First-principles data

nickel aluminum phosphide Ni12AlP3 [#123], under an applied pressure of 3 GPa by MACE-MPA-0 (machine-learned potential) => volume 10.7 Å^3/atom
cadmium zinc oxide CdZn3O4 [#115], biaxially strained by -2.25% in the (001) plane by DFT-HSE06 => volume 12.9 Å^3/atom
CoAuSn [I4/mmm], at 12 GPa by PET-MAD-S 1.6 (machine-learned potential) => volume 15.8 Å^3/atom
PdCrSe4 [P2/m] by rev-vdW-DF2 => volume 20.1 Å^3/atom
WMoTl2BaO8 [#160] by DFT-PBEsol => volume 17.7 Å^3/atom
Mg2RhAl3 [R-3m] by r²SCAN+SOC => volume 16.6 Å^3/atom
24R-SiC [R3m] by PET-OMat-S (machine-learned potential) => volume 10.5 Å^3/atom; vs experiment: volume = 10.37 Å³/atom (24-layer polytype, diffraction)
magnesium tantalum nitride Mg2TaN3 [#15], ε_[010] = +0.75%, uniaxial by DFT-PBEsol => volume 12.2 Å^3/atom
TiAl3-type Pt3V by MEAM (force field) => volume 14.5 Å^3/atom; vs experiment: volume = 14.36 Å³/atom (diffraction)
Nb-Sn compound Nb7Sn [#139] by MS1 => volume 18.3 Å^3/atom
lead calcium iron nitride PbCaFeN2 [#12] by PET-OMat-S (machine-learned potential) => volume 16.7 Å^3/atom
AlGa5N4Sb2 [#156] by DFT-r2SCAN => volume 16.5 Å^3/atom
Cd8S5Se2Te [P3m1] by DFT-HSE06 => volume 27.5 Å^3/atom
Mo-Pt-Ga compound MoPtGa [#65] by HISS+SOC (remark: doubtful: it relaxed to a cell whose proportions differ from the given one's by over 8%) => volume 14.9 Å^3/atom
molybdenum lead oxide Mo3PbO8 [#71] by DFT-r2SCAN => volume 12.6 Å^3/atom
MoW5Ir4Ni2 [Cm], -1.2% biaxial strain in the (001) plane by DFT-PBEsol => volume 14.1 Å^3/atom
AuFeClBr3 [P1] by DFT-PBEsol => volume 29.7 Å^3/atom
Heusler Ru2MnSb by DFT-r2SCAN => volume 14.9 Å^3/atom
In3Al2P3As2 [R3m], -1.2% biaxial strain in the (0001) plane by DFT-HSE06 => volume 24.1 Å^3/atom
CH3N3O2Se [P-1], +1.6% biaxial strain in the (010) plane by rVV10 => volume 12.0 Å^3/atom
UNi5 [F-43m], +4.5% biaxial strain in the (111) plane by DFT-r2SCAN => volume 13.1 Å^3/atom
NbLi3S2Se2 [#35], biaxially strained by -0.8% in the (100) plane by SOGGA => volume 27.8 Å^3/atom
Ta-Mo compound TaMo7 [#123] by SevenNet-0 (machine-learned potential) => volume 16.2 Å^3/atom
rock-salt tin monotelluride [#225], ε_[001] = -0.8%, uniaxial by rVV10 => volume 33.4 Å^3/atom; vs experiment: unstrained SnTe (Fm-3m): volume = 31.55 Å³/atom (diffraction)
Co7Mo6 μ phase by SevenNet-0 (machine-learned potential) => volume 12.8 Å^3/atom; vs experiment: volume = 12.90 Å³/atom (diffraction)
scheelite lutetium orthoniobate [#88] by DFT-HSE06 => volume 12.0 Å^3/atom
Sr-Rh-Pd compound Sr2Rh2Pd [#71] by DFT-PBEsol => volume 22.1 Å^3/atom
Pt-Cu-In compound PtCu6In [#187], under an applied pressure of 5 GPa by DFT-r2SCAN => volume 12.7 Å^3/atom
dimagnesium titanate [#74] by DFT-PBEsol => volume 10.7 Å^3/atom
nickel palladium tin antimonide Ni6Pd2Sn3Sb [#25], ε_[001] = -0.5%, uniaxial by DFT-PBEsol => volume 15.8 Å^3/atom
C8H12S4 [P-1], at 3 GPa by rVV10 => volume 9.4 Å^3/atom
Ti-Ni-Pb compound TiNi6Pb [#123] by DFT-r2SCAN => volume 12.4 Å^3/atom